WMoSe4 (P-6m2) by LDA => calculated band gap 0.76 eV [experiment: Mo0.5W0.5Se2 (monolayer, P63/mmc): optical gap = 1.65 eV (monolayer, 12 K, photoluminescence)]
Hg2TeSe (P3m1), 2 + 2 superlattice by PBE => calculated band gap 0.00 eV
Sn2SiGeC4 (P3m1), 2 + 2 superlattice by PBEsol => calculated band gap 1.11 eV
GeC (P-6m2) by HSE06 => calculated band gap 2.16 eV
ScGaInN3 (Pc), 2 + 2 superlattice by HSEsol => calculated band gap 2.34 eV
CsSnICl2 (P4/mmm) by HSE06@PBE => calculated band gap 0.88 eV
Au2AgIn (Pmm2) by PBE => calculated band gap 0.00 eV
MnP-type PtGe (Pnma) by LDA => calculated band gap 0.00 eV [experiment: band gap = 0 eV (a metal, no gap)]
SnS2, ultrathin sheet, two layers, parallel, S over a deeper S by HSE06 => calculated band gap 2.33 eV
PtS2, sheet, two layers, parallel, S over Pt by LDA => calculated band gap 1.07 eV
MoS2, ultrathin sheet, two layers, turned 180°, S over Mo by LAK => calculated band gap 1.40 eV
CdSiSeTe2, ultrathin sheet, two layers, turned 180°, Te over Si by PBEsol => calculated band gap 0.00 eV
Pb4SSeTe2 (Pm) by r2SCAN => calculated band gap 0.77 eV
Mo2S3Se (P3m1) by LDA => calculated band gap 0.61 eV [experiment: Mo2S3Se (alloy, P63/mmc): optical gap = 1.79 eV (1 layer, photoluminescence)]
HfZrSeTe3 (P3m1), 1 + 1 superlattice by LDA => calculated band gap 0.00 eV
MoTe2, ultrathin sheet, two layers, parallel, Te over Mo by optB86b-vdW => calculated band gap 1.02 eV
Ge2SiCAs4O2 (P1), 2 + 2 superlattice by HSE06@PBE => calculated band gap 1.12 eV
HfZrCN (P3m1), 3 + 3 superlattice by PBEsol => calculated band gap 0.00 eV
MgSnSe2 (Pm) by PBEsol => calculated band gap 0.93 eV
AlAs by HSE06@PBE => calculated band gap 2.14 eV [experiment: band gap = 2.16 eV]
TaSnS4 (P2/m) by PBE+D3(BJ) => calculated band gap 0.00 eV
Hf4CN3 (C2/m) by PBE => calculated band gap 0.00 eV
Sb2FeGaO6 (R3) by r2SCAN (remark: not the ground state) => calculated band gap 1.56 eV
Bi2SSe2, ultrathin sheet by HSE06+D3(BJ) => calculated band gap 1.55 eV